Computed values

AM05 predicts that CaF2-type CoSi₂ has an electronic DOS in a window of about ±0.2 eV centered on the Fermi energy of 0.343 states/eV per atom and a mean magnitude of the group velocity on the Fermi surface of 7.506 10⁵ m/s.
DFT-PBEsol predicts that MgZnSi₂P₄ (I4̄) (remark: doubtful) has a static k value of 12.0.
DFT-HSE06 predicts that In₃GaBi₄ (P4̄m2) has a volume of 36.8 A^3/atom.
evGW0@r2SCAN predicts that GeSi₃O₈ (Cmmm) has a calculated band-gap energy of 7.38 eV.
HSEsol predicts that CsLiMnTe₂ (I4̄m2) ((001) biaxial strain, ε = -0.8%) (remark: not the ground state) has a volume of 31.6 A^3/atom.
DFT-PBEsol gives LuMo5 (P4/mmm) (+1% uniaxial strain along [100]) (remark: without LO-TO splitting) a highest-frequency Γ mode without LO–TO splitting of 261 cm^-1.
PET-OMat-S (machine-learned potential) gives Ba2SrCaS4 (Cmmm) a volume of 30.0 A^3/atom.
DFT-PBEsol predicts that Al₄P₂AsSb (Pmm2) (external pressure of 2 GPa) has a volume of 22.5 A^3/atom.
GW (G0W0@r2SCAN) gives SrC₂N₂Se₂ (C2/c) (in the CaC₂N₂Se₂ lattice) a calculated lowest direct band-gap energy E_dir of 5.505 eV.
DFT-HSE06 gives MgZr₃Au₂NiAl₂ (Amm2) a ΔEf of -0.60 eV/atom.
DFT-PBEsol predicts that SrCuZn₂Ga (Imm2) has an electronic DOS in a window of about ±0.2 eV centered on the Fermi energy of 0.511 states/eV per atom, a GH of 27.33 GPa, an E_Hill of 71.72 GPa, a direction-averaged ωp of 5.680 eV, a ⟨ρλ⟩ (orientational average) of 11.34 10⁻¹⁶ Ω m² and a Poisson's ratio (Hill) of 0.312.
PET-OMAD-S (machine-learned potential) predicts that TaPt (P4/nmm) has a C44 of 128.5 GPa and a Poisson's ratio (Hill) of 0.353.
DFT-HSE06 gives In3AlSb2As2 (C2) (at 1 GPa) a wavenumber of the lowest-lying optical phonon at the Brillouin zone centre (negative if imaginary) of 51.81 cm^-1.
PET-OMat-S (machine-learned potential) predicts that Nb3Al3Si2C4 (P-3m1) has a bulk modulus of 170 GPa.
In experiments on unstrained BeO (P42/mnm), the volume is 6.97 Å³/atom (diffraction). DFT-r2SCAN gives beta-BeO ((110) biaxial strain, ε = +3%) a volume of 7.4 A^3/atom.
DFT-PBEsol gives Au₂CuSb₂Sn (R3m) a calculated band-gap energy of 0.00 eV.